Computed values

crystal  symmetry  case  theory  remark  result  measured
face-centered cubic rhodium(0 0 1)  -  23.0 Å film  PBE  -  theoretical band gap 0.0 eV  bulk Rh (Fm-3m): band gap 0 eV (a metal, no gap)
trigonal Sr2PbMgNb2O9  P-3m1, #164  -  HSEsol  -  theoretical band gap 4.3 eV  -
rhombohedral Ru4Ge3C  R3, #146  neutral V_Ru center (site 2 of 2), 32-atom cell, from the pure elements  PBE  -  formation energy 1.4 eV  -
monoclinic LuScY2O6  Cm, #8  -  r2SCAN  -  volume 14 Å³ per atom  -
orthorhombic Fe3NiB2  Fmm2, #42  -  MACE-MPA-0 (machine-learned potential)  -  lowest optical phonon at the zone centre (negative if imaginary) 77.19 cm⁻¹  -
monoclinic zirconium trialuminide  C2/m, #12  Zn_Al center (site 3 of 3), 1 in 24  r2SCAN  -  density of states within about 0.4 eV of the Fermi level 0.244 states/eV per atom  -
monoclinic ordered Mg0.5Zn0.5Br2  P2/m, #10  atomically thin sheet, 2 layers  PBE+D3(BJ)  -  mean distance to the nearest neighbour 2.640 Å; height between the outermost atoms 9.306 Å; mean spacing of the layers 6.274 Å  -
orthorhombic MgW  Cmmm, #65  Cd_Mg center, under -1% of biaxial strain in the (010) plane, 1 in 18  r2SCAN  -  density of states within about 0.4 eV of the Fermi level 0.525 states/eV per atom  -
orthorhombic K2AgTaS4  Fddd, #70  -  PET-OMat-S (machine-learned potential)  -  formation energy -1.1 eV per atom  -
tetragonal PbBi(1 1 0)  P4/mmm, #123  9.8 Å film  PBEsol  -  work function 3.8 eV  -
tetragonal hafnium silicate(1 1 0)  I4_1/amd, #141  7.0 Å film  PBEsol  -  ionization potential 7.9 eV  -
rhombohedral ZrTaC2(10-10)  R-3m, #166  4.7 Å film  PBE  -  surface energy 3.7 J/m²  -
GeSiCSn  P3m1  (11-20) surface, 3.7 Å film  PBE  -  mean distance to the nearest neighbour 2.008 Å; distance between the film's outermost nuclei 2.950 Å; shortest distance between two atoms 1.780 Å  -
monoclinic Si5C3Ge2  C2, #5  neutral C_Ge center, 30-atom cell  PBEsol  -  mean outward shift of the defect site's first shell of neighbours -0.317 Å; largest shift of a host atom 0.350 Å  -
trigonal ordered Ga0.5Al0.5P(11-20)  P3m1, #156  3.9 Å film  LDA  -  ionization potential 6.1 eV  -
monoclinic InGa2AlP4  Pm, #6  -  MACE-MPA-0 (machine-learned potential)  -  volume 22 Å³ per atom  -
trigonal Al3As2Sb  P3m1, #156  neutral V_As center (site 1 of 4), 36-atom cell  LDA  doubtful  net spin moment of the cell 0.249 μB; largest spin moment on one atom 0.061 μB  -
ferroelectric lithium niobate  R3c, #161  -  r2SCAN  doubtful: it includes the strain energy of another functional's geometry  formation energy -2.9 eV per atom  formation enthalpy -1342 kJ/mol (rhombohedral, powder, 298 K, oxide melt solution calorimetry with thermochemical cycle)
monoclinic Mo3ReS6Se2  Cm, #8  neutral V_Mo center (site 2 of 3), 24-atom cell  PBE  -  density of states within about 0.4 eV of the Fermi level 0.403 states/eV per atom  -
Mg5Ge  R32  neutral Mg vacancy (next to 3 Ge and 9 Mg), 24-atom cell  r2SCAN  -  density of states within about 0.4 eV of the Fermi level 0.393 states/eV per atom  -
orthorhombic ordered Zr0.5Ti0.5O2(1 0 0)  Pmma, #51  5.8 Å film  r2SCAN  -  mean distance to the nearest neighbour 1.921 Å; distance between the film's outermost nuclei 4.968 Å; shortest distance between two atoms 1.796 Å  -
Pb2TiSnO6  Amm2  -  PBE  doubtful  hole mass (harmonic mean over directions) 0.712 m_e  -
tetragonal In2AlAs3  I-4m2, #119  Se_As center (next to 2 Al and 2 In), 1 in 15  MACE-MPA-0 (machine-learned potential)  -  substitution energy -0.2 eV  -
trigonal ordered GaP0.5Sb0.5  P3m1, #156  neutral Sb_P center, 36-atom cell  PBE+D3(BJ)  -  density of states within about 0.4 eV of the Fermi level 0.074 states/eV per atom  -